Computed values

We ran BLYP on a (001)-oriented β-nickel hydride surface (11.2 Å thick layer) and found that its surface energy σ is 0.94 J/m2.
We ran r2SCAN on a substitutional nitrogen impurity at the boron site (N_B) (site 1 of 2) in Ta3V3B4 in P2/m (N doping level: 25%) and found that its unit cell dimension a is 5.961 Å, its b is 3.129 Å, its c is 5.942 Å, its avg. dopant–NN distance is 2.137 Å and its change in cell volume per atom is -1.819 %.
We ran mBJ on ordered AlP0.6As0.4 in R3m and found that its calculated largest gap near EF is 2.082 eV and its calculated electronic gap between occupied and empty levels is 2.082 eV.
We ran LDA on a neutral carbon vacancy (V_C) (site 1 of 2) in Si2CGe in P3m1 (relative to the pure elements, supercell of 32 atoms) (remark: doubtful: it includes the strain energy of another functional's geometry) and found that its defect formation energy is 1.08 eV.
We ran LDA on ruthenium (Ru) in Fm-3m and found that its unit cell dimension a is 3.746 Å.
When a (001)-oriented slab of manganese(II) oxide (MnO) (~11 Å thick, outermost Mn replaced by Ni) is calculated with PBEsol, the DOS near EF (about ±0.2 eV) is 0.775 states/eV per atom, the spin polarization near EF is -39.91 % and the largest single-site spin moment (m_max) is 4.212 μB.
When a neutral zinc-on-copper antisite (Zn_Cu) (site 2 of 2) in copper zinc silicon selenide (Cu2ZnSiSe4) in I-4 (cell size N_atoms = 32) is calculated with PBEsol, the calculated largest gap near EF is 0.570 eV and the calculated electronic gap between occupied and empty levels is 0.000 eV. As measured, undoped Cu2ZnSiSe4 (orthorhombic, wurtzite-derived, Pmn21) has a band gap of 2.2 eV.
We ran rVV10 on a (110)-oriented Co2Cu2Al surface in Imm2 (4.1 Å thick layer) and found that its DOS near EF (about ±0.2 eV) is 0.774 states/eV per atom, its spin polarization near EF is -45.75 % and its largest single-site spin moment (m_max) is 1.588 μB.
When a neutral oxygen vacancy (V_O) (next to 1 Ir, 1 Ru and 1 W) in WRuIr2O8 in Cmmm (cell size N_atoms = 24) is calculated with PBE, the DOS near EF (about ±0.4 eV) is 0.353 states/eV per atom.
When ordered Mg0.5Zn0.5Cl2 in P2/m is calculated with PBE+D3(BJ) (remark: without LO-TO splitting), the highest phonon wavenumber at q = 0 (without LO–TO splitting) is 330 1/cm.
When O substituting for N (next to 4 Hf and 2 Zr) in HfZrN in Cmmm (1 in 8) is calculated with r2SCAN, the unit cell dimension a is 7.522 Å, the b is 7.673 Å, the c is 3.275 Å, the average distance from the dopant site to its 6 nearest neighbors is 2.274 Å and the change in cell volume per atom is -0.032 %.
We ran PBE+D3 on a freestanding sheet of ordered In0.5Ga0.5S0.5Se0.5 in R3m (number of layers: 3) (remark: doubtful) and found that its IP is 4.83 eV.
We ran r²SCAN+rVV10 on a neutral antimony-on-germanium antisite (Sb_Ge) in GeSb2Se4 in R3m (relative to the pure elements, supercell of 28 atoms) (remark: doubtful: it includes the strain energy of another functional's geometry) and found that its defect formation energy is 0.25 eV.
When the (010) surface of Ga3AlSb4 in Cm (8.7 Å film) is calculated with PBE+D4, the calculated lowest direct bandgap is 1.064 eV.
When the neutral sulfur self-interstitial (S_i) in ordered AlSe0.75S0.25 in Cm (cell size N_atoms = 32) is calculated with r²SCAN+D3(BJ), the largest displacement magnitude among host-lattice atoms is 2.907 Å.
When CoPt3Ni2 in P4/mmm is calculated with PBE, the DOS near EF (about ±0.4 eV) is 1.307 states/eV per atom, the spin polarization near EF is -41.61 % and the largest single-site spin moment (m_max) is 1.929 μB.
We ran LDA on the (100) facet of sodium orthovanadate (Na3VO4) in I-42m (12.5 Å thick layer) and found that its CBM depth below vacuum is 3.30 eV.
We ran PBEsol on HfSnSeS3 in C2/m (remark: doubtful: it includes the strain energy of another functional's geometry) and found that its ΔHf is -0.93 eV per atom.
When Ba3Zr2SnO9 in Cmmm is calculated with rigid-ion Morse (force field), the polycrystalline shear modulus in the Voigt-Reuss-Hill approximation is 99.75 GPa, the polycrystalline Young's modulus (Hill) is 250.4 GPa and the frequency of the highest optical mode at Γ in the computed cell is 855.4 1/cm.
We ran r2SCAN on cuprite cuprous oxide and found that its volume is 12.8 Å³/atom. Experimentally, Cu2O (Pn-3m) has a volume of 12.97 Å³/atom (diffraction).
We ran PBE+D4 on a (101)-oriented Na2Au surface in I4/mcm (11.0 Å thick layer) and found that its calculated electronic band gap is 0.00 eV.
When YAl3PN3 in Cm is calculated with MACE-MPA-0 (machine-learned potential), the volume is 14.1 Å³/atom.
When S substituting for N in WMoN2 in P63/mmc (1 in 16) is calculated with r²SCAN+SOC (remark: doubtful: it includes the strain energy of another functional's geometry), the substitution energy E_sub is 2.23 eV.
When a (11-20)-oriented AgAl surface in P-6m2 (7.4 Å thick layer) is calculated with PBE, the surface energy σ is 0.80 J/m2.